DFT results

With DFT-HSE06, we obtain for intermetallic La3ZnGa2 [P4/mmm] a lowest zone-center optical phonon frequency (negative if imaginary) of 60.14 cm^-1.
Calculations on intermetallic WAl [P4/nmm] with DFT-HSE06 yield a near-Fermi-level density of states (DOS, window half-width ≈ 0.2 eV) of 0.298 states/eV per atom and a ⟨vF⟩ of 6.620 10⁵ m/s.
Calculations on AgHg2InSeS3 [Cm] with MACE-MPA-0+D3(BJ) (machine-learned potential) yield a transverse wave speed cT in a polycrystalline solid of 1.296 km s⁻¹ and a ΘD (elastic) of 147.2 K.
Calculations on aluminium monotelluride [R-3m] with DD-r2SCANH yield a calculated Eg of 1.82 eV.
Calculations on magnesium nickel nitride (Mg2NiN2) [C2/m] with M06-SX (remark: doubtful) yield a calculated Eg of 0.81 eV.
Calculations on magnesium bismuth oxide (MgBi2O6) [P-31m] with DFT-PBEsol (remark: doubtful) yield a direction-averaged hole mass mh (harmonic mean) of 3.896 m₀.
Calculations on barium scandium oxide (Ba2Sc2O5) [P4/mmm] with rigid-ion Morse (force field) yield an atomic volume of 15.9 A^3/atom.
Calculations on KZnSO4F [C2/c] with DFT-PBEsol yield an average electron effective mass of 0.54 m₀.
Calculations on scandium gallium nitride (ScGaN2) [Pmc21] with PBEsol on HSE06 bands + SOC yield a 300 K electron mobility averaged over x, y and z of 305.3 cm² V⁻¹ s⁻¹.
With DFT-PBEsol, we obtain for SrZrO2Se [P4mm] (remark: without LO-TO splitting) a highest Γ-point phonon frequency of 483 cm^-1.
Calculations on intermetallic TiW3 [P4/mmm] with DFT-HSE06 yield an atomic volume of 15.7 A^3/atom.
Calculations on vanadium boride (VB4) [C2/m] with DFT-r2SCAN yield an atomic volume of 7.8 A^3/atom.
With DFT-PBEsol, we obtain for MgZn3S2Te2 [R3m] (remark: doubtful) a κph ∥ c at 300 K of 2.815 W/(m·K).
Calculations on MnRu2Sb [Fm-3m] with DFT-PBEsol yield a near-Fermi-level density of states (DOS, window half-width ≈ 0.2 eV) of 0.655 states/eV per atom, a ⟨vF⟩ of 2.775 10⁵ m/s, a spin polarization around the Fermi energy of 95.40 % and a maximum local spin moment of 3.492 μB. Experimentally, it has an ordered moment of 4.4 μB (for Mn, neutron diffraction).
Calculations on InGa4P3As2 [R3m] with PBE0 yield a calculated lowest direct bandgap of 2.254 eV.
With rev-vdW-DF2, we obtain for Ni6GeAs [P4/mmm] (on the lattice of Ni6SnAs) a near-Fermi-level density of states (DOS, window half-width ≈ 0.2 eV) of 0.715 states/eV per atom.
With PET-OMat-S (machine-learned potential), we obtain for intermetallic Ta3PdZn2 [P4/mmm] a bulk modulus B0 of 166 GPa.
Calculations on intermetallic TiAuIn2 [P4/mmm] with DFT-PBEsol yield a near-Fermi-level density of states (DOS, window half-width ≈ 0.4 eV) of 0.546 states/eV per atom.
Calculations on HfMo3S6Te2 [P3m1] with rVV10 yield a ΔEf of -0.84 eV atom⁻¹.
With DFT-HSE06, we obtain for intermetallic Nb2PtNi [I4/mmm] a ΔEf of -0.43 eV atom⁻¹.
With DFT-HSE06, we obtain for Ge2SSe3 [P-1] (on the lattice of Hf2SSe3) a calculated Eg of 0.50 eV.
Calculations on lithium bismuth telluride (LiBiTe2) [R-3m] with PET-OMAD-S (machine-learned potential) yield a ΔEf of -0.52 eV atom⁻¹.
With DFT-PBEsol, we obtain for HfRhCuZn [I-4m2] a direction-averaged ρλ of 34.90 10⁻¹⁶ Ω m², an ab-plane ρ × λ of 27.36 10⁻¹⁶ Ω m², a ρλ along the c-axis of 77.71 10⁻¹⁶ Ω m² and an isotropic Poisson ratio (VRH) of 0.391.
Calculations on PbCl2 [P21/m] (+0.5% biaxial strain in the (100) plane) with SevenNet-l3i5 (machine-learned potential) yield an atomic volume of 31.0 A^3/atom. As measured, unstrained PbCl2 (Pnma) has a volume of 25.91 Å³/atom (diffraction).
Calculations on NiAs-type SnCu (-1% biaxial strain in the (0001) plane) with DFT-PBEsol yield an atomic volume of 18.1 A^3/atom. Experimentally, unstrained SnCu (P63/mmc) has a volume of 19.33 Å³/atom (diffraction).
With PET-OMAD-S (machine-learned potential), we obtain for intermetallic Mg4ZnCd3Hg4 [P-43m] a single-crystal elastic constant C11 of 44.44 GPa, a single-crystal elastic constant C12 of 45.55 GPa and a single-crystal elastic constant C44 of 1.09 GPa.
With DFT-r2SCAN, we obtain for intermetallic YPd2Al3 [P6/mmm] (+1.5% biaxial strain in the (10-10) plane) a unit cell dimension c of 4.267 Å, a crystallographic density Dx of 5.954 g/cm³, a nearest-neighbor distance averaged over all atoms of 2.705 Å, a minimum first-shell coordination distance d_min of Al of 2.628 Å, a maximum first-shell Al–neighbour separation r_max of 2.721 Å and an εzz (z normal to the (10-10) plane) of -1.002 %.
Calculations on Sr2BN2Cl [R-3m] with DFT-PBEsol (remark: without LO-TO splitting) yield a highest Γ-point phonon frequency of 1741 cm^-1.
Calculations on Ba2SrB2O6 [C2/m] with SevenNet-0 (machine-learned potential) yield a ΔEf of -2.86 eV atom⁻¹.
With r2SCAN+SOC, we obtain for zirconium vanadium antimonide (ZrVSb) [I4/mmm] a ΔEf of -0.54 eV atom⁻¹.
With DFT-r2SCAN, we obtain for cesium indium selenide (CsInSe) [C2/m] a ΔEf of -0.90 eV atom⁻¹.
With PET-MAD-S 1.6 (machine-learned potential), we obtain for Au5Cu [P-62m] a ΔEf of 0.02 eV atom⁻¹.